Simulation summary

PbTi2ZrO6 [Fm-3m], at 8 GPa by optB86b-vdW (remark: doubtful) → net spin moment 0.14 μB per atom
FeGeO2 [P4/nmm] by rev-vdW-DF2 (remark: not the ground state) → net spin moment 0.83 μB per atom
copper chromium disulfide (CuCrS₂) [P6₃/mmc] by vdW-DF → net spin moment 0.75 μB per atom
FeCoAl2 [P4/mmm] by PBEsol+SOC (remark: doubtful) → net spin moment 0.15 μB per atom
MnLi₃Zn₄ [P4/mmm] by TPSS → net spin moment 0.35 μB per atom
TiWAl₁₀ [P312] by SCAN+rVV10 (remark: doubtful) → net spin moment 0.11 μB per atom
BaRuNi3O8 [R-3m] by PBEsol → net spin moment 0.07 μB per atom
Rb₂AgHoF₆ [I4/m] by r²SCAN → net spin moment 0.40 μB per atom
Fe3CoS6 [R-3] by N12 → net spin moment 0.24 μB per atom
Mn₃CuAl₄ [Pmmm], under biaxial strain of -1.2% in the (001) plane by MS-B86bl → net spin moment 0.80 μB per atom
UPd₂Si₂ [I4/mmm] by PBEsol+SOC → net spin moment 0.00 μB per atom
L12-ordered CoPt₃, under biaxial strain of +1% in the (110) plane by vdW-DF-cx → net spin moment 0.69 μB per atom [experimental value: unstrained Co0.25Pt0.75 (Pm-3m): saturation moment per atom = 0.61 μB]
cobalt(II) oxide (CoO) [F4̄3m], moments aligned in the same direction by LDA → net spin moment 0.73 μB per atom
ScMn₂Ga₄ [I4/mmm] by rev-vdW-DF2 → net spin moment 0.57 μB per atom
Ba₄Fe [Pm3̄m] by PBEsol → net spin moment 0.37 μB per atom
ZnMn2TiO6 [R3] by PBEsol → net spin moment 0.20 μB per atom
TaCo [Pm3̄m] by PBEsol (remark: not the ground state) → net spin moment 0.79 μB per atom
cubic quadruple perovskite SrMn₇O₁₂, under biaxial strain of -1% in the (001) plane by PBEsol → net spin moment 1.33 μB per atom
V5RuFe4 [P4/mmm] by PBEsol → net spin moment 0.36 μB per atom
Mo₂Ag₂NiAl₃ [P4mm] by HSE06 → net spin moment 0.23 μB per atom
Mn₂RhAuSb₂ [P4̄m2] by mBEEF → net spin moment 1.40 μB per atom
Ti₄CoCu [P4/mmm], under biaxial strain of +1% in the (110) plane by PBEsol → net spin moment 0.05 μB per atom
K₃NaCr₂F₁₂ [P4̄m2] by r²SCAN → net spin moment 0.22 μB per atom
Ti₃Ru [Fm3̄m], under 5 GPa by BEEF-vdW → net spin moment 0.50 μB per atom
Y₃Ni₂MnAl₃ [P6̄2m], spin spiral, turn angle 120° by LDA → net spin moment 0.00 μB per atom
Eu₂CuAu₃Pb₄ [C222] by PBEsol → net spin moment 1.39 μB per atom
Cu₃GeO₄ [I4̄2m] by TM → net spin moment 0.13 μB per atom
nickel selenite (NiSeO₃) [Pnma], under biaxial strain of -4.5% in the (001) plane by B1WC (remark: not the ground state) → net spin moment 0.40 μB per atom
rock-salt plutonium monoantimonide by LDA → net spin moment 2.49 μB per atom [experimental value: saturation moment per atom = 0.34 μB (single crystal, 5 K, SQUID magnetization)]
FeGa₄ [P4/mmm] by HSE06 → net spin moment 0.49 μB per atom
PrCuO₃ [R3̄c], applied [112̄0]–[0001] shear of +2.25% by HSE06 (remark: doubtful) → net spin moment 0.40 μB per atom
MnPtPdSn [F4̄3m], under 4 GPa by PBEsol → net spin moment 1.01 μB per atom